First-principles data

crystal	symmetry	case	method	remark	result	experiment
tetragonal AuGaS₂ (gold gallium sulfide)	No. 122	-	hybrid DFT (HSE06)	-	calculated smallest direct gap 1.068 eV; hole conductivity effective mass (directional harmonic mean) 0.369 m_e	-
rhombohedral Mo-Al compound Mo₆Al₇	No. 166	-	DFT (PBEsol)	-	min. optical phonon freq. at Γ (imag. as negative) 109.1 1/cm	-
NaAg2TlSe2	P-3m1	-	hybrid DFT (HSE06)	doubtful	hole conductivity effective mass (directional harmonic mean) 0.708 m_e	-
cubic Ag₃AsO₄	No. 218	-	SevenNet-0 (machine-learned potential)	-	average volume per atom 15.2 Å³/atom	volume = 14.31 Å³/atom (diffraction)
tetragonal WTiO₄ (tungsten titanium oxide)	No. 109	(001) plane strained biaxially by +2.4%, remaining dimensions unchanged	DFT (r2SCAN)	-	nearest-neighbor distance averaged over all atoms 1.986 angstrom; shortest Ti–neighbor distance in the first coordination shell 1.980 angstrom; longest center-to-vertex distance in the Ti coordination polyhedron 2.137 angstrom	-
orthorhombic MgIr₂Ge₂ (magnesium iridium germanide)	No. 59	-	DFT (PBEsol)	-	calculated E_gap 0.00 eV	-
In3VO7	R3m	-	G0W0+BSE	-	binding energy of the lowest Q = 0 exciton 0.831 eV; index of refraction at 589 nm (excitons included) 2.077	-
tetragonal Ta-Ir compound Ta₂Ir	No. 139	uniaxial [001] strain of -1%	DFT (r2SCAN)	-	near-Fermi-level density of states (DOS, window half-width ≈ 0.2 eV) 0.962 states/eV per atom; mean carrier speed at the Fermi energy 3.561 10⁵ m/s; elastic strain energy 1.245 meV/atom; uniaxial stress σ (positive in tension) -2.107 GPa	-
Ga2B3NSb4	R3m	-	DFT (r2SCAN)	-	E_form 0.58 eV per atom	-
orthorhombic La₂FeRhGe₄ (lanthanum iron rhodium germanide)	No. 38	ε_biax = +0.75% in the (010) plane	DFT (r2SCAN)	-	longest center-to-vertex distance in the La coordination polyhedron 3.737 angstrom; ε_⊥ (normal to the (010) plane) -0.590 %	-
K2SrCd2Te4	C2/m	-0.8% biaxial strain in the (010) plane	DFT (r2SCAN)	-	elastic strain energy 0.736 meV/atom; mean in-plane stress σ_∥ (positive = tensile) -0.316 GPa	-
K2PdH3Cl	Amm2	-	DFT (r2SCAN)	doubtful: two programs disagree under PBEsol	refractive index at 193 nm 1.406	-